Crystal; Symmetry; Case; measured; Method; Result
HfN5Ti2V2; #166; ε_[0001] = +1.6%, uniaxial; -; revTPSS; density of states N(E) averaged over approximately EF ± 0.2 eV 0.498 states/eV per atom
RhCo3; Cmc21; -; -; PW91; "density of states N(E) averaged over approximately EF ± 0.2 eV 1.004 states/eV per atom; electron spin polarization in an energy window around EF -43.25 %; maximum local spin moment 1.842 μB"
C3Hf2Zr; #164; fixed ZrTa2C3 cell; -; revPBE; density of states N(E) averaged over approximately EF ± 0.2 eV 0.136 states/eV per atom
Al3Zr4; #191; (0001) in-plane biaxial strain of -2.4%; -; DFT (r2SCAN); "density of states N(E) averaged over approximately EF ± 0.2 eV 0.497 states/eV per atom; total energy per atom referenced to zero strain 18.13 meV atom⁻¹; average of the two in-plane principal stresses (tension taken as positive) -6.225 GPa"
AgMo3; #123; -; -; DFT (r2SCAN); density of states N(E) averaged over approximately EF ± 0.2 eV 0.887 states/eV per atom
BNb2O; #166; -; -; DFT (PBEsol); "density of states N(E) averaged over approximately EF ± 0.2 eV 0.282 states/eV per atom; average band velocity magnitude at EF 7.279 10⁵ m/s"
fcc aluminum; -; at 12 gigapascals; Al (A1, Fm-3m) at ambient pressure: melting point = 660 °C, or 933 K (approximate); DFT (r2SCAN); "density of states N(E) averaged over approximately EF ± 0.2 eV 0.312 states/eV per atom; average band velocity magnitude at EF 15.77 10⁵ m/s; melting point 1848 K"
iron(II) bromide (FeBr2); -; freestanding sheet; -; DFT (PBEsol); "density of states N(E) averaged over approximately EF ± 0.2 eV 0.984 states/eV per atom; electron spin polarization in an energy window around EF -100 %; maximum local spin moment 3.496 μB"
ScTaS2Te2; P3m1; -; -; DFT (PBE); density of states N(E) averaged over approximately EF ± 0.2 eV 0.662 states/eV per atom
Ac2ZnSn; Fm-3m; +1% biaxial strain in the (001) plane; -; DFT (r2SCAN); "density of states N(E) averaged over approximately EF ± 0.2 eV 0.794 states/eV per atom; average band velocity magnitude at EF 3.980 10⁵ m/s; total energy per atom referenced to zero strain 1.115 meV atom⁻¹; average of the two in-plane principal stresses (tension taken as positive) 0.533 GPa"
Co3Ru3TaW; #99; (001) in-plane biaxial strain of -0.75%; -; DFT (PBEsol); "density of states N(E) averaged over approximately EF ± 0.2 eV 0.861 states/eV per atom; total energy per atom referenced to zero strain 1.932 meV atom⁻¹; average of the two in-plane principal stresses (tension taken as positive) -3.238 GPa"
MnRh; Pm-3m; -2% biaxial strain in the (001) plane; unstrained MnRh (tetragonal CuAu (L1_0) type, P4/mmm): ordered moment = 2.3 μB (for Mn, 77 K, neutron diffraction); DFT (PBE); "density of states N(E) averaged over approximately EF ± 0.2 eV 0.763 states/eV per atom; electron spin polarization in an energy window around EF 75.53 %; maximum local spin moment 3.371 μB; total energy per atom referenced to zero strain 8.809 meV atom⁻¹; average of the two in-plane principal stresses (tension taken as positive) -4.885 GPa"
AuNi2Sn; #63; ε_[100] = -1.2%, uniaxial; -; DFT (PBEsol); "density of states N(E) averaged over approximately EF ± 0.2 eV 0.531 states/eV per atom; total energy per atom referenced to zero strain 0.353 meV atom⁻¹; stress along the uniaxial loading direction (positive for tension) -0.363 GPa"
Ag2Cu3; #166; under +3.38% shear between [1-100] and [0001]; -; DFT (r2SCAN); "density of states N(E) averaged over approximately EF ± 0.2 eV 0.272 states/eV per atom; total energy per atom referenced to zero strain 1.617 meV atom⁻¹; τ 1.014 GPa"
ordered Sn0.6Ge0.4; #127; -; -; AM05; density of states N(E) averaged over approximately EF ± 0.2 eV 0.470 states/eV per atom
ordered Ta0.5Nb0.5As0.5P0.5; #44; -; -; DFT (PBE); density of states N(E) averaged over approximately EF ± 0.2 eV 0.176 states/eV per atom
PPbSbZn; #25; fixed ZnSnPSb cell; -; r2SCAN+D3(BJ); density of states N(E) averaged over approximately EF ± 0.2 eV 0.115 states/eV per atom
Al4CoCuNi2; #47; ε = +2% along [010], all other strain components zero; -; DFT (PBE); density of states N(E) averaged over approximately EF ± 0.2 eV 0.472 states/eV per atom
FeNi; #166; ε_[11-20] = -1%, uniaxial; unstrained FeNi (alloy, Fm-3m): ordered moment = 2.6 μB (for Fe, neutron diffuse scattering); DFT (PBEsol); "density of states N(E) averaged over approximately EF ± 0.2 eV 0.918 states/eV per atom; average band velocity magnitude at EF 3.420 10⁵ m/s; electron spin polarization in an energy window around EF -43.57 %; maximum local spin moment 2.364 μB; total energy per atom referenced to zero strain 0.803 meV atom⁻¹; stress along the uniaxial loading direction (positive for tension) -2.290 GPa"
CGe8Si; #44; -; -; r2SCAN+rVV10; density of states N(E) averaged over approximately EF ± 0.2 eV 0.053 states/eV per atom
SnTe2Zn; #99; -; -; vdW-DF-cx; "density of states N(E) averaged over approximately EF ± 0.2 eV 0.430 states/eV per atom; average band velocity magnitude at EF 5.660 10⁵ m/s"
Ti2Nb2VN5; R3m; +1.5% biaxial strain in the (0001) plane; -; DFT (LDA); "density of states N(E) averaged over approximately EF ± 0.2 eV 0.498 states/eV per atom; total energy per atom referenced to zero strain 6.771 meV atom⁻¹; average of the two in-plane principal stresses (tension taken as positive) 7.499 GPa"
HfNbMo2C2; P3m1; -; -; WC; density of states N(E) averaged over approximately EF ± 0.2 eV 0.447 states/eV per atom
MnFePt2; P4/mmm; on the lattice of MnFeNi2; -; DFT (PBE); "density of states N(E) averaged over approximately EF ± 0.2 eV 1.125 states/eV per atom; average band velocity magnitude at EF 3.121 10⁵ m/s; electron spin polarization in an energy window around EF 32.85 %; maximum local spin moment 2.512 μB"